Calculated properties

wurtzite ZnSe, under uniaxial strain of -0.75% in the [1-100] direction by HISS -> theoretical band gap 2.89 eV [lab value: unstrained ZnSe (wurtzite, P63mc): band gap = 2.8 eV (0 K, direct)]
PdAuCu3 (space group C2/c) by SG4 -> theoretical band gap 0.00 eV
BaAu2SiS3Se (space group #1) by r2SCAN0 -> theoretical band gap 2.69 eV
HfNb2P (space group #63), at 20 GPa by DFT (LDA) -> theoretical band gap 0.00 eV
Zr2PdPtGe2 (space group #26) by DFT (r2SCAN) -> theoretical band gap 0.00 eV
Co3Pd (space group #59) by AM05 -> theoretical band gap 0.00 eV
CH3GeNO (space group #62) by DD-r2SCANH -> theoretical band gap 8.82 eV
Nb5Te4 (space group #87) by WC -> theoretical band gap 0.00 eV
ordered Cd0.8Zn0.2S (space group #119), -2.4% (001) biaxial strain, out-of-plane dimension fixed by hybrid DFT (HSE06) -> theoretical band gap 2.36 eV
MoSe2 (space group #187), at 1.5 GPa by DD-RSH-CAM -> theoretical band gap 1.71 eV [lab value: MoSe2 (P-6m2): optical gap = 1.64 eV (film, 1 layer, 12 K, micro-photoluminescence)]
bcc Ar by evGW0@r2SCAN -> theoretical band gap 14.21 eV [lab value: Ar (solid): band gap = 14.2 eV (ionization to conduction band bottom)]
CdO (space group #225) by hybrid DFT (HSE06) (remark: doubtful) -> theoretical band gap 0.84 eV [lab value: optical gap = 2.5 eV (direct)]
ordered GaAs0.875Sb0.125 (space group #146), lattice parameters set to In8As7Sb values by r2SCANh (remark: doubtful: the k-points may have missed a band edge, or a crossing of bands) -> theoretical band gap 0.44 eV
Eu2MgZnAl6 (space group C222), +1.5% biaxial strain in the (100) plane by hybrid DFT (HSE06) -> theoretical band gap 0.00 eV
C9H5N (space group P-1), at 1 GPa by HISS -> theoretical band gap 4.11 eV
rock-salt RbH (space group #225) by GW (G0W0@PBE) -> theoretical band gap 5.12 eV [lab value: band gap = 4.91 eV (powder, optical transmission)]